Simulation summary

Q: What does PET-OMAD-S (machine-learned potential) give for trigonal Ti2HfCN2 [No. 156]?
A: The bulk modulus K is 250 GPa.

Task: estimate the SevenNet-0+D3(BJ) (machine-learned potential) result for orthorhombic ordered Hf0.5Ti0.5NCl [No. 25].
Answer: bulk modulus K 42 GPa

Task: estimate the PET-OMat-S (machine-learned potential) result for tetragonal HgSnSTe [No. 123].
Answer: bulk modulus K 45 GPa

Q: What does DFT-PBE give for AlN [F-43m]?
A: The bulk modulus K is 192 GPa.
Experiment gives AlN (P63mc) a bulk modulus of 201 GPa.

Task: estimate the CHGNet 0.3.0 (machine-learned potential) result for rhombohedral CaFe2ZrO6 [No. 146] (remark: doubtful: it relaxed to a cell whose proportions differ from the given one's by over 8%).
Answer: bulk modulus K 122 GPa

Task: estimate the PET-MAD-S 1.6 (machine-learned potential) result for rhombohedral Ga4Al3P7 [No. 160].
Answer: bulk modulus K 79 GPa

Task: estimate the PET-OMat-S (machine-learned potential) result for hexagonal close-packed Ti.
Answer: bulk modulus K 108 GPa
In experiments on it, the bulk modulus is 108.4 GPa (α (hcp), 293 K).

Q: What does DFT (LDA) give for zincblende GeC [No. 216]?
A: The bulk modulus K is 197 GPa.

Task: estimate the DFT (LDA) result for arsenolamprite (As).
Answer: bulk modulus K 43 GPa
In the lab, As (R-3m) shows a bulk modulus of 59 GPa.

Q: What does PET-OMat-S (machine-learned potential) give for orthorhombic Ga5BAsSb5 [No. 25]?
A: The bulk modulus K is 52 GPa.

Task: estimate the MACE-MPA-0 (machine-learned potential) result for ZrLi [Pm-3m].
Answer: bulk modulus K 49 GPa

Q: What does DFT-PBEsol give for hcp K [No. 194]?
A: The bulk modulus K is 4 GPa.
In the lab, K (phase not stated) shows a bulk modulus of 3.2 GPa (measurement temperature between 1 and 300 K).

Q: What does PET-MAD-S 1.6 (machine-learned potential) give for hexagonal TaZrN2 [No. 174]?
A: The bulk modulus K is 241 GPa.

Q: What does DFT-PBEsol give for orthorhombic HfSiO4 [No. 65]?
A: The bulk modulus K is 259 GPa.

Q: What does DFT-PBE give for tetragonal Ba2PbSn3O9 [No. 123]?
A: The bulk modulus K is 138 GPa.

Task: estimate the PET-OMat-S (machine-learned potential) result for rhombohedral Ti4Pt3NiGe4 [No. 160].
Answer: bulk modulus K 148 GPa

Q: What does PW91 give for cubic PbGe [No. 216] (at 4 GPa)?
A: The bulk modulus K is 54 GPa.

Task: estimate the PET-OMAD-S (machine-learned potential) result for rhombohedral ordered Si0.5Ge0.5 [No. 166].
Answer: bulk modulus K 76 GPa

Task: estimate the EAM (force field) result for tetragonal CoNiCu [No. 107].
Answer: bulk modulus K 157 GPa

Q: What does DFT-PBE give for Zn3SSeTe [P3m1]?
A: The bulk modulus K is 54 GPa.

Task: estimate the vdW-DF-cx result for cubic CsSnCl3 [No. 221].
Answer: bulk modulus K 26 GPa

Q: What does MACE-MPA-0 (machine-learned potential) give for SnCd3Hf4O12 [Im-3]?
A: The bulk modulus K is 175 GPa.

Task: estimate the DFT (LDA) result for monoclinic P3Sb [No. 6].
Answer: bulk modulus K 56 GPa

Q: What does MACE-MPA-0 (machine-learned potential) give for trigonal Li2Ba2Mg2O5 [No. 164]?
A: The bulk modulus K is 86 GPa.

Q: What does DFT-PBEsol give for monoclinic NbAs2 [No. 12] (started as C2/m)?
A: The bulk modulus K is 140 GPa.

Task: estimate the DFT-PBEsol result for NaCl-type SnS.
Answer: bulk modulus K 61 GPa
In experiments on SnS (Pnma), the bulk modulus is 38.68 GPa (polycrystal, 97% dense, ultrasonic speeds).

Q: What does PET-OMat-S (machine-learned potential) give for hexagonal TaN [No. 189]?
A: The bulk modulus K is 308 GPa.
Experiment gives TaN (P-62m) a bulk modulus of 288 GPa (powder, synchrotron X-ray diffraction in a diamond anvil cell).

Q: What does rigid-ion Morse (force field) give for MgZnO2 [R3m]?
A: The bulk modulus K is 135 GPa.

Q: What does LAK give for tetragonal ordered CdS0.5Te0.5 [No. 115]?
A: The bulk modulus K is 44 GPa.

Q: What does DFT-PBEsol give for tetragonal Al2GaAs3 [No. 119]?
A: The bulk modulus K is 71 GPa.

Task: estimate the PET-OMat-S (machine-learned potential) result for Al4P2AsSb [Pmm2].
Answer: bulk modulus K 68 GPa

Task: estimate the rigid-ion Morse (force field) result for rhombohedral MgZn5O6 [No. 146].
Answer: bulk modulus K 145 GPa